First-principles data

compound, symmetry, system, functional, theoretical band gap [eV], experiment
HfAs2O5, Pbcn, start: r²SCAN, GW (G0W0@r²SCAN), 4.92, -
GeSe2, Fdd2, -, G0W0 with spin-orbit coupling, 2.89, GeSe2 (P21/c): band gap 2.74 eV (at an unstated temperature)
Al12Ir2Ni9CoLa12, P31m, -, r²SCAN+rVV10, 0.00, -
TaAlO4, Cmmm, -, hybrid DFT (HSE06), 3.47, -
AuRh5Mg6, Cmmm, -, DFT (r2SCAN), 0.00, -
Ag2S, Cmcm, -, r²SCAN+rVV10, 1.06, Ag2S (P21/c): band gap 1.1 eV (approximate value)
Zr9Co2S6, P-62m, -, DFT (r2SCAN), 0.00, -
ThHf2O6, Pnma, -, hybrid DFT (HSE06), 6.49, -
SnLa6Ge2S14, P3, -, hybrid DFT (HSE06), 1.46, -
MoHg6Mg8CuTe16, Cm, -, hybrid DFT (HSE06), 0.00, -
AlCoBeO4, Pnma, -, hybrid DFT (HSE06), 4.87, -
ScLuC, R3, -, DFT (r2SCAN), 0.00, -
Sc2Ba3N4, C2/c, -, hybrid DFT (HSE06), 2.49, -
rock-salt BaO, -, -, hybrid DFT (HSE06), 3.27, band gap 4.0 eV (rocksalt)
SrB2O4, Pbcn, -, hybrid DFT (HSE06), 6.73, -
CuNa3Te2, I4_132, -, r²SCAN+rVV10, 2.49, -
HfMg16Si7O32, P-43m, -, r²SCAN0, 8.40, -
LaTaO4, C2/c, -, DD-RSH-CAM with spin-orbit coupling, 6.94, -
Ag4AuRu3S8O32, P-1, -, hybrid DFT (HSE06), 1.37, -
AlGeTe, R-3m, -, hybrid DFT (HSE06), 1.11, -
ordered In0.875Al0.125As, P2_13, -, r²SCAN+rVV10, 0.41, -
Al4Mn3La12BaS28, P3, -, hybrid DFT (HSE06), 2.90, -
AlCu3K2Te4, C222, -, HSE06 with spin-orbit coupling, 1.72, -
Ta3RhBa3RbCsO13, Cmcm, -, hybrid DFT (HSE06), 2.61, -
CaAl2Si2-type BaMg2As2, P-3m1, -, hybrid DFT (HSE06), 1.67, -
Cu2Li2Cs2Te3, I-4m2, -, HSE06+D3, 1.74, -
SnBeAsP, I2_12_12_1, -, r²SCAN+rVV10, 0.95, -
PbHfB2O6, R-3, -, DD-RSH-CAM with spin-orbit coupling, 6.31, -
HfZnY2Rb4O8, Cmce, -, hybrid DFT (HSE06), 4.65, -
Y2BaS4, Pnma, -, hybrid DFT (HSE06), 2.65, -
Li4GeTeSe3, Pmn21, -, hybrid DFT (HSE06), 2.53, -
Ta8KC4Se8, P-3m1, -, DFT (r2SCAN), 0.00, -